First-principles data

Calculations on cesium rubidium tin iodide (CsRbSnI₆) in F-43m with revTPSS yield a volume per atom of 45.7 Å³/atom. Calculations on sodium barium nitride (Na₄BaN₂) in Fddd with DFT (PBE) yield a unit-cell parameter a of 6.462 Å, a lattice parameter b of 6.464 Å and a c-axis length of 30.09 Å. Calculations on a (010)-oriented surface of indium gallium sulfide (InGaS₃) in Cm (7.7 Å thick) with PBE+D3 (remark: doubtful: it includes the strain energy of another functional's geometry) yield a surface energy σ of 0.42 J m⁻². With LAK, we obtain for TaTiAl8 in P2/m a DOS within ~0.4 eV of E_F of 0.461 states/eV per atom. Calculations on a (11-20)-oriented surface of indium gallium aluminum antimonide (InGaAlSb₃) in P3m1 (8.9 Å thick) with DFT-LDA (remark: doubtful: it includes the strain energy of another functional's geometry) yield a surface energy σ of 0.61 J m⁻². Calculations on neutral Mo_Cr in molybdenum chromium carbide (MoCrC₂) in P6₃/mmc (32-atom supercell, referenced to the pure elements) with r2SCAN+rVV10 (remark: doubtful: it includes the strain energy of another functional's geometry) yield a ΔE_f of -0.23 eV. Calculations on a (010)-oriented surface of tantalum vanadium oxide (TaVO₅) in P2₁/m (5.6 Å thick) with HSE06 hybrid DFT yield a calculated band gap E_g of 3.49 eV. With r2SCAN meta-GGA, we obtain for PdNb2O3S3 in Cm a DOS within ~0.2 eV of E_F of 0.130 states/eV per atom. Calculations on neutral Te_Se (site 2 of 2) in Cd₂SeTe in P2 (supercell size: 24 atoms) with r2SCAN meta-GGA yield an average outward displacement of the defect's nearest neighbors of 0.127 Å and a largest displacement of a host atom of 0.138 Å. With RPBE, we obtain for a (110)-oriented surface of titanium molybdenum silicide (TiMoSi₄) in F222 (8.2 Å thick) a work function of 4.14 eV. Calculations on neutral Cd_Te (site 2 of 3) in cadmium mercury telluride (CdHg₅Te₆) in P31m (supercell size: 36 atoms) with DFT (PBEsol) yield a calculated energy of the lowest unoccupied state relative to the highest occupied state of 0.067 eV. Calculations on β-gallium monoselenide with HSE06@PBE yield a calculated minimum direct energy gap of 1.723 eV. In the lab, GaSe (P63/mmc) shows a smallest direct gap of 1.97 eV (powder, diffuse reflectance). Calculations on a (11-20)-oriented surface of rubidium scandium oxide (RbScO₂) in P6₃/mmc (4.9 Å thick) with DFT (PBE) yield a surface energy σ of 0.79 J m⁻². With DFT (PBE), we obtain for B_C in tantalum niobium carbide (TaNbC) in P3m1 (1/9 substitution) a DOS within ~0.4 eV of E_F of 0.401 states/eV per atom. With r2SCAN+rVV10, we obtain for a (11-20)-oriented surface of C₂Si in P3m1 (5.9 Å thick) a surface energy σ of 1.82 J m⁻². With MACE-MPA-0 (machine-learned potential), we obtain for GeSiO4 in C2221 a volume per atom of 15.7 Å³/atom.